When triclinic Ni2Pt3 (No. 2) is calculated with r²SCAN, the particle elongation (Gibbs–Wulff construction) is 1.02, the flatness of the equilibrium crystal habit is 1.01, the ⟨γ⟩_Wulff is 1.81 J/m², the nanoparticle formation energy (size 5 nm) is 0.117 eV per atom and the sphericity of the Wulff shape is 0.91.
When Si2C2O3F6 (P321) is calculated with r2SCAN+rVV10, the cell volume per atom is 14.3 Å³ per atom.
We ran r²SCAN on orthorhombic Cs2MgHg2Te4 (No. 72) and found that its ρ_calc is 5.62 g/cc, its energy relative to competing phases is 5 meV/atom and its cohesive energy of the solid is 2.29 eV per atom.
When monoclinic Al4SbSiTe3 (No. 12) is calculated with r2SCAN+D4, the bulk modulus B0 is 28 GPa.
We ran r2SCAN, against HSE06's band edges on an O vacancy in triclinic Li6Pb2O7 (No. 2) and found that its EC − ED of the O vacancy is 1.01 eV and its deepest defect level measured from the nearest band edge is 1.01 eV.
When cubic Cs2InCrF6 (No. 225) is calculated with r²SCAN, the magnetization M is 0.00 μB per atom.
We ran r²SCAN on a (10-1)-oriented surface of monoclinic Mg3Zn5Pt4O16 (No. 10) and found that its valence band maximum below the vacuum level is 4.06 eV.
When cubic Bi12TiO20 (No. 197) is calculated with r²SCAN, the cell volume per atom is 16.2 Å³ per atom. As measured, Bi12TiO20 (I23) has a volume of 16.09 Å³/atom (293 K, diffraction).
We ran r²SCAN on a (0001)-oriented surface of alpha-Ti and found that its surface energy is 2.20 J/m². Experiment gives Ti (P63/mmc) a mean surface energy of 1.7 J/m².
When tetragonal Mg2Pt7Au (No. 123) is calculated with r²SCAN, the shear elastic modulus is 64 GPa and the elastic modulus is 175 GPa.
When triclinic Ag5AlTe4 (No. 1) (element: Ag, temperature: 600, vacancies: 0) is calculated with PET-MAD corrected by r2SCAN+rVV10, by classical dynamics, the log₁₀ of the 600 K Ag self-diffusivity D* (defect-free lattice, may be an upper limit) is -4.93 log₁₀ of cm²/s and the log₁₀ of the MD-simulated 600 K Ag ionic conductivity σ (defect-free lattice, DFT-corrected machine-learning potential, may be an upper limit) is -0.04 S/cm.
When rhombohedral GaF3 is calculated with r²SCAN, the minimum eigenvalue of the hole effective-mass tensor is 7.12 m₀, the hole effective mass in the heaviest direction is 7.50 m₀, the energy separation between the VBM and the opposite-spin valence band edge is 0.00 eV and the energy separation to the next band at the valence band maximum is 0.10 eV.
When Sn5O6 (Cc) is calculated with r²SCAN, the ρ_calc is 5.56 g/cc, the energy relative to competing phases is 33 meV/atom and the cohesive energy of the solid is 4.53 eV per atom.
We ran r2SCAN+rVV10 on LiAlTeSe (Pna21) and found that its shear elastic modulus is 16 GPa and its elastic modulus is 42 GPa.
When MnV2Se3 (P-6m2) is calculated with HSE06, the theoretical Eg^dir is 2.20 eV and the theoretical band-gap energy (incl. SOC) is 2.17 eV.
We ran r²SCAN on α-Gd2S3 and found that its ρ_calc is 6.12 g/cc, its energy relative to competing phases is -39 meV/atom and its cohesive energy of the solid is 5.74 eV per atom. As measured, Gd2S3 (Pnma) has a density of 6.16 g/cm³ (type A).
When hexagonal NbRh3 (No. 194) is calculated with r²SCAN, the bulk modulus B0 is 274 GPa.
When rhombohedral TiTaN3 (No. 161) is calculated with r²SCAN, the bulk modulus B0 is 258 GPa.
We ran r2SCANh on TlLu15Bi16O48 (R3) and found that its cell volume per atom is 15.3 Å³ per atom.
We ran r²SCAN on monoclinic Li23CuHf12O36 (No. 5) and found that its stabilisation energy of the self-trapped hole relative to the delocalised hole is 1.07 eV and its energy of the self-trapped hole level above the valence band maximum is 2.09 eV.
When rhombohedral TcSi15N32 (No. 148) is calculated with harmonic phonons (r2SCAN, with PBEsol+U's Born charges), the min. optical phonon freq. at Γ (DFT-r2SCAN, neg. if imag.) is 223 1/cm, the highest zone-centre mode frequency from r²SCAN, neglecting LO–TO splitting is 1009 1/cm, the ω_min at cell-doubling q-points (r2SCAN, negative if imaginary) is 185 1/cm, the largest imaginary phonon frequency (r2SCAN, given as negative, 0 if none) is 0 1/cm, the highest phonon frequency calculated with r2SCAN is 1010 1/cm and the average phonon frequency ⟨ω⟩ calculated with r2SCAN is 647 1/cm.
We ran HSE06+D3 on Y2NiBi2 (R3m) and found that its ρ_calc is 8.84 g/cc and its energy relative to competing phases is 19 meV/atom.
We ran r2SCAN+rVV10 on orthorhombic LiZnScO3 (No. 62) and found that its ρ_calc is 4.71 g/cc, its energy relative to competing phases is 56 meV/atom and its cohesive energy of the solid is 5.36 eV per atom.
We ran r²SCAN on a (20-1)-oriented surface of monoclinic Ba2NiGe2 (No. 12) (non-spin-polarized) and found that its electron work function is 1.65 eV.